First-principles data

Compound  Space group  System  Functional  Result  experiment
orthorhombic Ba4In6O13  Iba2, orthorhombic  -  GGA-PBEsol  volume 16 Å³/atom  volume = 15.51 Å³/atom (diffraction)
BeSnP2  I-42d  -  AFQMC on the volume (with the RPA's size correction)  volume by AFQMC 19.58 Å³ per atom; correction by AFQMC to the volume -1.5 %; bulk modulus by AFQMC 83 GPa  -
MnCuAl2  P4/mmm  (103) surface  r²SCAN  work function 4.4 eV  -
SrCa(CO3)2  Pmc21  -  r2SCAN+rVV10  energy of formation -2.5 eV/atom  -
hexagonal trilithium nitride  P6/mmm, hexagonal  -  r²SCAN  energy of formation -0.4 eV/atom  formation enthalpy = -164 kJ/mol
orthorhombic Y2Co3Al9  Cmcm, orthorhombic  -  r²SCAN  net moment 0.0 μB/atom  -
orthorhombic Fe5Co6Ge  Immm, orthorhombic  -  r²SCAN  shear modulus 113 GPa; Young's modulus 285 GPa  -
monoclinic MgCo4(TeO3)4Cl2  C2/c, monoclinic  -  r2SCAN+U+rVV10  density 5.02 g/cm³; energy above competing phases 3 meV/atom  -